Simulation summary

Crystal	Space group	System	Method	Result	lab value
dehydroxylated pyrophyllite (Al2O11Si4)	P-1	compare: mixture	DFT (PBEsol)	volume in PBEsol 13.65 Å³ per atom; formation energy in PBEsol -2.888 eV per atom	volume 13.06 Å³/atom (diffraction)
Be5N4Zn	P3m1	compare: mixture	DFT (PBEsol)	volume in PBEsol 7.45 Å³ per atom; formation energy in PBEsol -0.904 eV per atom	-
Cl8Mn3Na2	R-3m	compare: mixture	DFT (PBEsol)	volume in PBEsol 23.33 Å³ per atom; formation energy in PBEsol -1.289 eV per atom; largest moment on an atom in PBEsol 4.32 μB	volume 24.19 Å³/atom (diffraction)
C15 CaNi2	-	compare: unasked	DFT (PBEsol)	volume in PBEsol 14.70 Å³ per atom; formation energy in PBEsol -0.179 eV per atom; largest moment on an atom in PBEsol 0.00 μB	-
O6Si2Ti	C2	compare: mixture	DFT (PBEsol)	volume in PBEsol 14.69 Å³ per atom; formation energy in PBEsol -2.897 eV per atom	-
C3Ta3W	R3m	compare: mixture	DFT (PBEsol)	volume in PBEsol 11.83 Å³ per atom; formation energy in PBEsol -0.558 eV per atom	-
BiGaO3	Cm	compare: mixture	DFT (PBEsol)	volume in PBEsol 12.92 Å³ per atom; formation energy in PBEsol -1.589 eV per atom	-
η-Nb3Ni2Si	-	compare: mixture	DFT (PBEsol)	volume in PBEsol 14.19 Å³ per atom; formation energy in PBEsol -0.445 eV per atom	-
AsPdSc	P-62m	compare: structure	DFT (PBEsol)	volume in PBEsol 16.67 Å³ per atom; formation energy in PBEsol -1.170 eV per atom	-
PtRh3Si4Y2	Ibam	compare: mixture	DFT (PBEsol)	volume in PBEsol 16.09 Å³ per atom; formation energy in PBEsol -1.164 eV per atom	-
LiLu5O12Ti2	P21/c	compare: mixture	DFT (PBEsol)	volume in PBEsol 11.23 Å³ per atom; formation energy in PBEsol -3.349 eV per atom	-
Cl5Cs3Ni	I4/mcm	compare: mixture	DFT (PBEsol)	volume in PBEsol 33.21 Å³ per atom; formation energy in PBEsol -1.553 eV per atom	-